Calculated properties

* ZrPt2Se6 (#12): PBEsol0 calculated minimum direct energy gap 1.803 eV
* HfSiO4 (F-43m), +1.2% uniaxial strain along [110]: evGW0@r2SCAN calculated minimum direct energy gap 7.416 eV
* NaLaRuH6 (#216): r2SCAN meta-GGA calculated minimum direct energy gap 2.803 eV
* Sc5GaN6 (C2/m): HSE06 hybrid DFT calculated minimum direct energy gap 2.446 eV, direction-averaged hole mass mh (harmonic mean) 0.397 m0
* Mg3Cd2HgSe6 (#156): PBEsol0 calculated minimum direct energy gap 2.180 eV
* Ga2Al3AsSb4 (#8): TPSSh calculated minimum direct energy gap 1.087 eV
* Cd3Zn3TeS3Se2 (Cm): vdW-DF3-opt1 calculated minimum direct energy gap 0.584 eV
* ZnTe (#164): DSH calculated minimum direct energy gap 1.983 eV; vs measured: ZnTe (F-43m): band gap = 2.39 eV (2 K)